Simulation summary

Formula, Symmetry, System, measured, Functional, Remark, Highest phonon wavenumber at q = 0 (without LO–TO splitting) [cm-1]
FeO, P42/mmc, on the lattice of CuO, "unstrained FeO (rock salt, Fm-3m): highest zone-centre phonon 320 cm⁻¹ (inelastic neutron scattering)", HSE06, doubtful; without LO-TO splitting, 770
Sc3GeSe2, No. 71, [100] axis strained uniaxially by -3%, -, HSE12, without LO-TO splitting, 278
MoRu5Si4, P4/mmm, -, -, PBEsol, without LO-TO splitting, 465
WMo3S6Te2, No. 156, -, -, rVV10, without LO-TO splitting, 430
TiV2Mo, No. 225, -, -, LDA, without LO-TO splitting, 264
Ga2Se2Te, I41md, "-4.5% biaxial strain in the (110) plane, other dimensions held", -, HSE06, without LO-TO splitting, 300
L12 PtPd3, Pm-3m, -, -, PET-MAD-S 1.6 (machine-learned potential), without LO-TO splitting, 220
AgAlSe2, No. 156, -, -, r2SCAN, without LO-TO splitting, 362